Calculated properties

- YPbPS (P4/mmm), +1.2% equibiaxial strain in (001): GGA-PBE volume 25.1 Å³/atom
- ilmenite-type SnMnO₃, at 7.5 gigapascals: revPBE volume 12.2 Å³/atom; vs expt.: SnMnO3 (R-3) at ambient pressure: volume 12.02 Å³/atom (diffraction)
- Cu₂HgSnS₄ (I4̄2m): LDA+U volume 20.4 Å³/atom
- AuCuSn₂ (C2/m), ε_[001] = -1%, uniaxial: GGA-PBE volume 21.5 Å³/atom
- TaAsI (P3m1): LDA volume 22.7 Å³/atom
- AgIn (P4/mmm), +1% equibiaxial strain in (100): GGA-PBE volume 21.3 Å³/atom
- MgHgZnTe₃ (P3m1), P3m1 ordering, 33% unlike pairs: GGA-PBEsol volume 31.9 Å³/atom
- TiMoS₄ (P6̄m2), -3% equibiaxial strain in (0001): GFN1-xTB (tight binding) (remark: doubtful: it relaxed to a cell whose proportions differ from the given one's by over 8%) volume 16.8 Å³/atom
- rhombohedral bismuth (R3̄m): r²SCAN volume 36.7 Å³/atom; vs expt.: volume 35.39 Å³/atom (diffraction)
- 2H-SnS2 (P-3m1): optB88-vdW volume 23.4 Å³/atom
- Sc₂CdS₄ (I4̄2d): GGA-PBE volume 21.3 Å³/atom
- NaNdS2 (R-3m), -0.5% biaxial strain in the (0001) plane: GGA-PBE volume 24.3 Å³/atom
- Hf₃ZrO₈ (P4̄2m): LDA volume 10.6 Å³/atom
- zinc metasilicate (C2/m): PBE+D3(BJ) volume 10.3 Å³/atom; vs expt.: ZnSiO3 (C2/c): volume 11.05 Å³/atom (diffraction)
- Hg₂SeTe (R3m), ε_[0001] = -2%, uniaxial: PET-OMat-S (machine-learned potential) volume 33.6 Å³/atom
- VNbC2 (P4/mmm): GGA-PBE volume 10.3 Å³/atom
- BiYO2Te (I4mm), +0.8% uniaxial strain along [100]: PET-OMat-S+D3(BJ) (machine-learned potential) volume 19.5 Å³/atom
- InGaPSb (Pmm2), -2.4% equibiaxial strain in (001): GGA-PBE volume 27.4 Å³/atom
- NbSiC2 (P3m1), +1% biaxial strain in the (0001) plane: r²SCAN volume 12.5 Å³/atom
- La₂ScAlO₆ (R3̄): SCAN volume 12.0 Å³/atom
- SrSnN₂ (P4/nmm): GGA-PBE volume 17.1 Å³/atom
- PbSi₆C (P1): vdW-DF-cx volume 19.1 Å³/atom
- NbWMo2 (Cmm2): PET-OMat-S (machine-learned potential) volume 16.4 Å³/atom
- Zr₂CH (R3̄m): rVV10 volume 13.0 Å³/atom
- CaZn2Cu3 (Cmmm), +3% uniaxial strain along [100]: r²SCAN volume 15.9 Å³/atom
- aluminium niobate (Cmmm), ε_[001] = +1%, uniaxial: r²SCAN volume 10.5 Å³/atom
- GeHfO₃ (Pm3̄m): r²SCAN volume 13.4 Å³/atom
- cubic Pt₃Al: GGA-PBE volume 15.1 Å³/atom
- AuTe₂I (Pmma), +2.4% equibiaxial strain in (001): r²SCAN volume 32.8 Å³/atom; vs expt.: unstrained AuTe2I (Pmma): volume 30.24 Å³/atom (diffraction)
- WMo₂Si₆ (C222), -4.5% equibiaxial strain in (001): GGA-PBEsol volume 12.5 Å³/atom
- Ge3C (P3m1): GGA-PBE volume 17.8 Å³/atom
- AlBP₂ (P6̄m2): rVV10 volume 21.9 Å³/atom